DFT results

ZnO (zinc oxide), -0.8% biaxial strain parallel to (10-10) | DFT (LDA) | average volume per atom: 11 Å3/atom; vs experiment: unstrained ZnO (P63mc): volume 11.90 Å³/atom (298 K, diffraction)